Simulation summary

## Sn2In6Mg [P-3m1], (0001) face, 9.9 Å film
DFT-LDA results
remark: doubtful
γ_surf: 0.61 J m⁻²

## Sc2SbBi [Pbcm], Se substituting for Bi, 1 in 8
DFT (PBEsol) results
D(E) averaged from about 0.4 eV below to about 0.4 eV above E_F: 0.338 states/eV per atom

## ZrSe [I41md]
r2SCAN+SOC results
average volume per atom: 20.1 Å3/atom

## Al2MgSe4 [P-42m], Ga-for-Al substitution (GaAl), 1 in 8
SG4 results
calculated widest DOS gap near the Fermi level E_F: 1.888 eV
calculated energy separation between the highest filled and lowest empty states: 1.888 eV

## PtY2N2 [I4/mmm]
DFT (PBEsol) results
D(E) averaged from about 0.4 eV below to about 0.4 eV above E_F: 0.180 states/eV per atom

## Ni2RuW [P4/mmm], neutral Ni-on-Ru antisite defect (NiRu), 32-atom cell
DFT (PBEsol) results
D(E) averaged from about 0.4 eV below to about 0.4 eV above E_F: 0.827 states/eV per atom

## Rh3HfB [Pm-3m], Zr-for-Hf substitution (ZrHf), 1 in 7
DFT (r2SCAN) results
substitution energy E_sub: 0.08 eV

## Na2TlNbO4 [I-42m], (100) surface, 11.8 Å film
DFT (r2SCAN) results
calculated energy gap: 3.17 eV

## ordered YTe0.5Se0.5 [P4mm], Cl-for-Te substitution (ClTe), 1 in 8
hybrid DFT (HSE06) results
substitution energy E_sub: 0.21 eV

## SnZrSe4 [C2/m], isolated sheet, 1 layer
r2SCAN+D3(BJ) results
remark: doubtful
electron work function: 6.15 eV

## Ga5Hf2 [P4/mbm]
MACE-MPA-0 (machine-learned potential) results
enthalpy of formation: -0.31 eV atom⁻¹

## ordered Co2VSi0.5Ge1.5 [Amm2]
r2SCAN+rVV10 results
remark: doubtful: it includes the strain energy of another functional's geometry
ΔH_mix relative to Co2VSi2 (I4/mmm) and Co2VGe2 (I4/mmm): -0.253 meV atom⁻¹

## PdNbTiHf [P4mm], (110) face, 4.6 Å film
DFT (PBEsol) results
γ_surf: 2.01 J m⁻²

## Au2BaSiSe4 [I222], (001) face, 12.4 Å film
DFT (r2SCAN) results
IP: 5.29 eV

## RbSb [P2_12_12_1], (100) face, 10.8 Å film
HISS results
remark: doubtful: it includes the strain energy of another functional's geometry
γ_surf: 0.37 J m⁻²

## Ni2Ta3 [I4/mmm], (110) face, 8.9 Å film
HSEsol results
remark: doubtful: it includes the strain energy of another functional's geometry
γ_surf: 2.83 J m⁻²

## Cu3Au-type Cu3Pt, (111) face, 4.2 Å film
AM05 results
remark: doubtful
D(E) averaged from about 0.2 eV below to about 0.2 eV above E_F: 0.420 states/eV per atom

## InZnPS [R3m], Cd-for-Zn substitution (CdZn), 1 in 7
MACE-MPA-0 (machine-learned potential) results
substitution energy E_sub: 0.15 eV

## CrTiHf2N4 [I-4m2], (100) face, 10.9 Å film
hybrid DFT (HSE06) results
remark: doubtful
calculated energy gap: 0.00 eV

## TiMn2Al [Fm-3m], Sn substituting for Al, 1 in 8
DFT (PBEsol) results
D(E) averaged from about 0.4 eV below to about 0.4 eV above E_F: 0.728 states/eV per atom
spin polarization around the Fermi energy: -77.18 %
net spin magnetic moment per cell: 22.73 Bohr magnetons
maximum site-projected spin moment: 1.733 Bohr magnetons

## Ni3Pt2Co2 [R-3m], (11-20) face, 6.5 Å film
DFT (PBEsol) results
electron work function: 4.84 eV

## TiVO4 [Pmma], (110) surface, 7.9 Å film
vdW-DF2 results
net magnetic moment μ: 0.16 Bohr magnetons per atom

## URbO3 [Pm-3m]
DFT (r2SCAN) results
average volume per atom: 16.2 Å3/atom
measured: volume = 16.15 Å³/atom (diffraction)

## HfZrW4 [F-43m]
DFT-LDA results
enthalpy of formation: -0.14 eV atom⁻¹